## sodium magnesium fluoride (Na2MgF4) (space group I4/mmm)
DFT-HSE06 results
computed minimum direct band gap: 8.40 eV

## Li2BeCl4 (space group P-42m)
r2SCANh results
computed minimum direct band gap: 7.49 eV
calculated density: 1.86 g/cm³
decomposition energy ΔE_d (compound minus competing phases): 25 meV atom⁻¹

## CuSiNS (space group Pca21)
DFT-HSE06 results
computed minimum direct band gap: 3.05 eV

## PbZnTeO6 (space group P42nm)
r2SCAN+rVV10 results
computed minimum direct band gap: 0.56 eV

## alpha-hafnium tungstate
r2SCANh results
computed minimum direct band gap: 5.36 eV
calculated density: 5.84 g/cm³
decomposition energy ΔE_d (compound minus competing phases): 39 meV atom⁻¹

## CsCN (space group R3m)
DFT-HSE06 results
computed minimum direct band gap: 7.01 eV

## rubidium magnesium mercury fluoride (Rb2MgHgF6) (space group P4/mmm)
DFT-HSE06 results
computed minimum direct band gap: 4.93 eV

## intermetallic Li4ScMgBi3 (space group C2221)
DFT-HSE06 results
computed minimum direct band gap: 1.68 eV

## chromium vanadium oxide (Cr2VO6) (space group Pna21)
r2SCANh results
computed minimum direct band gap: 0.64 eV
calculated density: 4.82 g/cm³

## intermetallic Cs5AuSn4 (space group I-4)
DFT-HSE06 results
computed minimum direct band gap: 1.13 eV

## copper beryllium gallium selenide (CuBe2GaSe4) (space group I-42m)
r2SCANh results
computed minimum direct band gap: 2.80 eV
calculated density: 5.01 g/cm³
decomposition energy ΔE_d (compound minus competing phases): 26 meV atom⁻¹

## potassium magnesium cadmium arsenide (K2MgCdAs2) (space group Ibam)
HSEsol results
computed minimum direct band gap: 1.35 eV
calculated density: 3.82 g/cm³
decomposition energy ΔE_d (compound minus competing phases): -4 meV atom⁻¹

## Cs3SbO3 (space group P63)
r2SCAN+rVV10 results
computed minimum direct band gap: 2.33 eV

## thallium mercury selenide (Tl2Hg3Se4) (space group Pbcn)
DFT-HSE06 results
computed minimum direct band gap: 1.57 eV
lab value: Tl2Hg3Se4 (C2/c): optical gap 1.57 eV (at an unstated temperature)

## magnesium vanadium telluride (MgV2Te3) (space group Cmc21)
r2SCAN+rVV10 results
computed minimum direct band gap: 1.31 eV

## beryllium tungstate (BeWO4) (space group I41/a), spin polarisation off
DFT-r2SCAN results
computed minimum direct band gap: 2.64 eV

## Sr2OI2 (space group Ibam)
DFT-HSE06 results
computed minimum direct band gap: 4.44 eV

## mercury gallium sulfide (Hg3Ga6S11) (space group P1)
DFT-r2SCAN results
computed minimum direct band gap: 2.17 eV

## CrV3AsSe3 (space group P3m1)
DFT-HSE06 results
computed minimum direct band gap: 1.35 eV

## cobalt(III) fluoride (CoF3) (space group C2/c)
r2SCAN+U results
computed minimum direct band gap: 2.52 eV

## rubidium silver phosphide (Rb3Ag3P2) (space group R-3m)
DFT-HSE06 results
computed minimum direct band gap: 2.10 eV
calculated density: 4.51 g/cm³
decomposition energy ΔE_d (compound minus competing phases): -65 meV atom⁻¹

## Lu2YO3F3 (space group P-3m1)
DFT-HSE06 results
computed minimum direct band gap: 6.72 eV

## Tl3CrBrCl4 (space group C2/c)
r2SCAN+U+rVV10 results
computed minimum direct band gap: 1.86 eV

## Li2GeIrO6 (space group R3)
DFT-r2SCAN results
computed minimum direct band gap: 0.73 eV